First-principles data

compound, space group, case, lab value, functional, remark, result
Ti3WAl2C2, P3m1, -, -, r2SCAN+SOC, -, average DOS within approximately ±0.4 eV of the Fermi level 0.375 states/eV per atom
SrRuTeO₆, "P312, trigonal", "nitrogen substituting for oxygen, 1 in 18", -, r2SCAN, -, energy of substitution 3.40 eV
SrOsO₃(001) surface, "C2/m, monoclinic", 8.2 Å film, -, r2SCAN, -, CBM depth below vacuum 4.06 eV
HgZnSe₂, "P3m1, trigonal", "neutral selenium vacancy defect (site 6 of 8), 48-atom cell, from the pure elements", -, PBEsol, -, E_f 2.11 eV
Sr₂PdZnAl₆, "R3̄, rhombohedral", "lead substituting for aluminum, 1 in 24", -, r2SCAN+SOC, doubtful: it includes the strain energy of another functional's geometry, energy of substitution 0.92 eV
Na₃CrH₆, "R3̄, rhombohedral", "cadmium substituting for chromium, 1 in 7", -, optB88-vdW, doubtful: it includes the strain energy of another functional's geometry, energy of substitution 2.99 eV
TiCoP, Pnma, "(010) surface, 7.0 Å film", -, PBEsol, -, average DOS within approximately ±0.2 eV of the Fermi level 0.909 states/eV per atom
KAlS₂(001) surface, "C2/c, monoclinic", 5.1 Å film, -, MS-PBEl, "doubtful: the cells may differ in a second way, such as a distortion that only some of them made, so their differences needn't come from the stated change", calculated smallest direct gap 3.461 eV
HfSHBr, "R3m, rhombohedral", "sheet, 1 layer", -, LDA, doubtful, CBM depth below vacuum 4.52 eV
Hf4GaN2, P21/m, "neutral Hf vacancy (3-fold site), 28-atom cell", -, HSE06, -, average DOS within approximately ±0.4 eV of the Fermi level 0.252 states/eV per atom
Sc2PdAu, P4/mmm, "neutral Sc-on-Au antisite, 32-atom cell, from the pure elements", -, HSE06, doubtful: it includes the strain energy of another functional's geometry, E_f 2.04 eV
Sc₅As₄Se(010) surface, "Immm, orthorhombic", 5.4 Å film, -, BEEF-vdW, -, average DOS within approximately ±0.2 eV of the Fermi level 0.395 states/eV per atom
Sr₈AsP₅, "I4̄, tetragonal", "neutral strontium vacancy defect (site 2 of 2), 28-atom cell", -, r2SCAN, -, average DOS within approximately ±0.4 eV of the Fermi level 0.900 states/eV per atom
Zr₄N₅(100) surface, "I4/m, tetragonal", 7.2 Å film, -, MACE-MPA-0 (machine-learned potential), -, E_surf 1.59 J m⁻²
Fe₂Pd₈Ag(100) surface, "C2/m, monoclinic", 6.6 Å film, -, HSE06, -, calculated electronic band gap 0.00 eV
Ag₃VSe₄, "P4̄3m, cubic", "neutral selenium vacancy defect, 32-atom cell", -, LDA, -, calculated width of the largest electronic gap close to EF 0.548 eV; calculated highest occupied to lowest unoccupied eigenvalue gap 0.548 eV
NbSn₂Te₂S₂Se₂, "Cm, monoclinic", -, -, rev-vdW-DF2, -, calculated electronic band gap 0.00 eV
Ga₇AlP₄As₄, "P3m1, trigonal", -, -, PBEsol, -, formation enthalpy -0.36 eV atom⁻¹
Sr₄SnO₆, "R3̄c, rhombohedral", "lead substituting for tin, 1 in 4", -, HSE06, -, unit-cell edge length a 9.930 angstrom; lattice constant c 12.04 angstrom; avg. dopant–NN distance (6 neighbors) 2.183 angstrom; volumetric strain based on volume per atom 0.918 %
TiPdGe, P-62m, "Fe substituting for Pd, 1 in 9", -, PET-OMat-S (machine-learned potential), -, energy of substitution 0.35 eV
Co₂Te₂ClBr, "Pmm2, orthorhombic", -, -, PBEsol+DMFT, -, max. long-lived d moment (PM state) 0.236 Bohr magnetons; max. d-shell μ_inst 1.383 Bohr magnetons
RbK₂IrH₆, "Fm3̄m, cubic", -, -, mBJ, -, calculated width of the largest electronic gap close to EF 4.328 eV; calculated highest occupied to lowest unoccupied eigenvalue gap 4.328 eV
Rb2H2Te, C2/c, "(010) surface, 11.8 Å film", -, LDA, doubtful: it includes the strain energy of another functional's geometry, E_surf 0.24 J m⁻²
La₂AsSe, "R3̄m, rhombohedral", "neutral lanthanum self-interstitial, 28-atom cell", -, PBEsol, -, average DOS within approximately ±0.4 eV of the Fermi level 0.507 states/eV per atom
LaNbO₄, "P2₁, monoclinic", "neutral oxygen vacancy defect (site 1 of 4), 24-atom cell", "LaNbO4 (C2/c): optical gap 4.35 eV (from a fit that allows for excitons, at an unstated temperature, by diffuse reflectance, on a powder)", HSE06, -, calculated width of the largest electronic gap close to EF 3.324 eV; calculated highest occupied to lowest unoccupied eigenvalue gap 0.908 eV
Cd₃SnSe₄, "I4̄2m, tetragonal", -, -, HSE06, -, calculated smallest direct gap 2.144 eV; harmonic mean of the directional hole effective masses 0.740 m0
RbCo3O6, -, "(010) film, about 13 Å thick (on the ordered crystal's own axes), with Rh for the outermost Co", -, PBEsol, -, maximum atom-resolved spin moment 0.482 Bohr magnetons
LaPdZn₂Si, "Imm2, orthorhombic", "indium substituting for silicon, 20% In", -, r2SCAN, -, unit-cell edge length a 4.334 angstrom; lattice parameter b 4.395 angstrom; lattice constant c 10.14 angstrom; avg. dopant–NN distance (5 neighbors) 2.723 angstrom; volumetric strain based on volume per atom 2.655 %
HfOsP, P31m, "neutral Os-on-Hf antisite, 27-atom cell", -, r2SCAN, -, average displacement of first-nearest-neighbor atoms away from the defect site -0.037 angstrom; maximum displacement of a host atom from its unrelaxed position 0.196 angstrom
Sr₂Ni₃, "Cmce, orthorhombic", -, -, PBEsol, -, calculated electronic band gap 0.00 eV
Ag₂CuZn₃(010) surface, "Cmmm, orthorhombic", 19.0 Å film, -, HSE12, -, workfunction 4.60 eV
Cs₂CaCdI₆, -, "(10-10) film, about 7 Å thick", -, PBEsol, -, CBM depth below vacuum 2.81 eV